First-principles data

Compound, Space group, measured, Method, Result
HP2O3, P1, -, r2SCAN, cell volume per atom 17.5 A^3/atom
orthorhombic-I HfO2, Pbca, volume = 11.04 Å³/atom (diffraction), HSE06, cell volume per atom 11.1 A^3/atom
Lu6Sc5SiO17N, Cm, -, r2SCAN0, heat of formation -3.68 eV/atom
CsMg2BiTe, Pnma, -, HSE06+D3, calculated bandgap energy 1.51 eV
GeSe2, Fdd2, GeSe2 (P21/c): band gap = 2.74 eV (at an unstated temperature), HSE06, calculated bandgap energy 2.48 eV
LiGe3P3, I4/m, -, r2SCAN+rVV10, bulk elastic modulus 24 GPa
Ba2In2O5, I4122, -, r2SCAN, heat of formation -2.26 eV/atom
Rb2TiSi3O9, P63/m, -, r2SCAN, modulus of rigidity (G) 56 GPa; elastic modulus (E) 135 GPa